DFT results

In3SbS6 (space group P21/m) by r2SCAN+rVV10 -> formation energy -0.63 eV/atom
ZnBa₂Si₂O₇ (space group #15) by Boltzmann equation in r2SCAN -> share of the lattice thermal conductivity that is tunnelling between modes at 300 K by the Boltzmann equation in r2SCAN 9.63 %, ratio of the best direction's lattice thermal conductivity to the worst's at 300 K by the Boltzmann equation in r2SCAN 1.37, lattice thermal conductivity in its worst direction at 300 K by the Boltzmann equation in r2SCAN 2.77 W/(m K), mean width of the phonons, as a share of their frequency, at 300 K by the Boltzmann equation in r2SCAN 2.53 %, mean lattice thermal conductivity at 300 K by the Boltzmann equation in r2SCAN 3.19 W/(m K)
SnZnAsP (space group #24), temperature: 300, mass of: Zn, mass: 24.3 by Boltzmann equation in r2SCAN+rVV10, with Zn's mass set to 24.3 -> mean lattice thermal conductivity at 300 K by the Boltzmann equation in r2SCAN, with one element's mass changed 18.04 W/(m K), lattice thermal conductivity in its best direction at 300 K by the Boltzmann equation in r2SCAN, with one element's mass changed 18.95 W/(m K), lattice thermal conductivity in its worst direction at 300 K by the Boltzmann equation in r2SCAN, with one element's mass changed 16.91 W/(m K), ratio of the best direction's lattice thermal conductivity to the worst's at 300 K by the Boltzmann equation in r2SCAN, with one element's mass changed 1.12, mean lattice thermal conductivity with one isotope of each element at 300 K by the Boltzmann equation in r2SCAN, with one element's mass changed 18.83 W/(m K), mean width of the phonons, as a share of their frequency, at 300 K by the Boltzmann equation in r2SCAN, with one element's mass changed 0.80 %
cubic pyrochlore Y₂Ge₂O₇ by Boltzmann equation in the hybrid HSE06 -> share of the lattice thermal conductivity that is tunnelling between modes at 300 K by the Boltzmann equation in HSE06 9.38 %, ratio of the best direction's lattice thermal conductivity to the worst's at 300 K by the Boltzmann equation in HSE06 1.00, lattice thermal conductivity in its worst direction at 300 K by the Boltzmann equation in HSE06 6.54 W/(m K), mean width of the phonons, as a share of their frequency, at 300 K by the Boltzmann equation in HSE06 2.60 %, mean lattice thermal conductivity in HSE06 at 300 K 6.54 W/(m K)
Sc₂SeS₂ (space group #71) by DFT-r2SCAN -> lattice thermal conductivity along c at 300 K by the Boltzmann equation in r2SCAN 7.31 W/(m K)
Sc₅Li₃O₈ (space group #115) by DFT-r2SCAN -> shear modulus 112 GPa, Young's modulus 272 GPa
InAgMg₁₄ (space group #156) by DFT-r2SCAN -> calculated band gap 0.00 eV
enargite Cu₃AsS₄ by DFT-HSE06 -> lattice thermal conductivity along a at 300 K by the Boltzmann equation in HSE06 3.57 W/(m K), lattice thermal conductivity along b at 300 K by the Boltzmann equation in HSE06 3.42 W/(m K), lattice thermal conductivity along c at 300 K by the Boltzmann equation in HSE06 4.35 W/(m K), free path beyond which half of the heat is carried at 300 K by the Boltzmann equation in HSE06 93.2 nm, mean lattice thermal conductivity with one isotope of each element at 300 K by the Boltzmann equation in HSE06 3.79 W/(m K), share of the heat-carrying phonons' scattering that is by four-phonon collisions at 300 K by the Boltzmann equation in HSE06 13.2 %; vs experimental value: thermal conductivity 3.02 W/(m K) (300 K), thermal conductivity 3.02 W/(m K) (enargite)
ErNa₂KI₆ (space group #5) by r2SCAN+rVV10 -> lowest optical vibration at Γ 25 cm⁻¹, highest vibration at Γ, with the longitudinal shift 170 cm⁻¹, mean frequency of the polar vibrations 76 cm⁻¹
SrNaAs (space group #189) by DFT-r2SCAN -> net magnetic moment 0.00 μB/atom
SrAlGeF (space group P3m1) by DFT-r2SCAN -> density 4.14 g/cm³, energy above competing phases 124 meV/atom, cohesive energy 4.31 eV/atom
Sn₃NiCa (space group #65) by DFT-r2SCAN -> volume 24.0 Å³/atom
HfMgBr₆ (space group #146) by Meep, on r2SCAN+U with the gap of HSE06 -> wire-grid extinction ratio at 248 nm 22.3 dB, wire-grid transmittance at 248 nm 51 %
GeSi7 (space group P-43m) by an independent-particle absorption spectrum (r2SCAN, shifted to G0W0's gap) -> calculated height of the onset of absorption above the band gap 1.92 eV, birefringence at 589 nm 0.000, refractive index at 589 nm 3.69
ZnSiAs₂ (space group #122), temperature: 300 by Boltzmann equation in PET-MAD, on a structure that the potential relaxed and DFT didn't -> share of the lattice thermal conductivity that is tunnelling between modes at 300 K by the Boltzmann equation in a learned potential 0.71 %, share of the heat-carrying phonons' scattering that is by four-phonon collisions at 300 K by the Boltzmann equation in a learned potential 9.8 %, free path beyond which half of the heat is carried at 300 K by the Boltzmann equation in a learned potential 257.2 nm, lattice thermal conductivity along a at 300 K by the Boltzmann equation in a learned potential 25.31 W/(m K), lattice thermal conductivity along b at 300 K by the Boltzmann equation in a learned potential 25.31 W/(m K), lattice thermal conductivity along c at 300 K by the Boltzmann equation in a learned potential 23.15 W/(m K); vs experimental value: thermal conductivity 14 W/(m K) (300 K), thermal conductivity 14 W/(m K) (298 K)
IrRhGd₂ (space group #225) by DFT-r2SCAN -> shear modulus 38 GPa, Young's modulus 104 GPa
Au₃K₂RbP₂ (space group #166) by perturbation theory (r2SCAN) -> electronic permittivity, as AMSET was given it 7.7
AlCd₂AgTe₄ (space group #82) by DD-RSH-CAM with spin-orbit coupling -> calculated excess of the least direct gap over the band gap by DD-RSH-CAM 0.00 eV
BaZn2O3 (space group Cmc21) by r2SCAN+rVV10 -> calculated least direct gap 2.39 eV
Mg2Ir6B (space group Fm-3m) by Meep, on r2SCAN -> wire-grid extinction ratio at 365 nm 27.4 dB, wire-grid transmittance at 365 nm 66 %
orthorhombic perovskite ZrSrO₃ (space group #62) by DFT-r2SCAN -> Debye mean of the sound speeds 4.52 km/s, highest sound speed in any direction 7.27 km/s, lowest sound speed in any direction 3.81 km/s, acoustic impedance of a polycrystal 38.9 MRayl, least lattice thermal conductivity at 300 K by Cahill's model 1.20 W/(m K)
FeCaTeO₆ (space group #149) by DFT-r2SCAN -> volume 12.3 Å³/atom
Ga₂Ag₂TeS₃ (space group #5) by DFT-r2SCAN -> density 5.10 g/cm³, energy above competing phases 25 meV/atom, cohesive energy 3.34 eV/atom
Rh₃CaGe₇ (0001) surface (space group #167) by r2SCAN+rVV10 -> work function 4.19 eV
AuGeTe (space group P213) by DFT-r2SCAN -> net magnetic moment 0.00 μB/atom
In₃RbO₅ (1 0 1) surface (space group #62) by DFT-r2SCAN -> ionization energy 4.72 eV
Ag2HgSnTe2S2 (space group C2) by DFT-HSE06 -> calculated least direct gap 0.65 eV
BaSi (space group #63), gap: HSE06, wavelength: 260, period: 100, width: 30, height: 150 by r2SCAN, with independent particles -> film's refractive index n at 260 nm 1.65, film's extinction coefficient k at 260 nm 2.19
MoYO₃ (space group #62) by r2SCAN+U with independent particles and r2SCAN+U's gap -> Abbe number 20.5, spread of the onset of absorption between polarisations 0.09 eV, electronic permittivity by independent particles 4.97, absorption coefficient at 589 nm 0.00 per μm, limiting solar efficiency of a film 100 nm thick 1.0 %
Ta3B4 (space group Immm) by DFT-r2SCAN -> formation energy -0.83 eV/atom
TiMgN₂ (space group #166) by HSEsol (remark: without LO-TO splitting) -> highest zone-center phonon frequency 720 cm-1
Bi₃Sc₄Se (space group #65), compare: mixture by PBEsol against the same mixture relaxed again -> energy in PBEsol above the mixture of its competing phases 39 meV per atom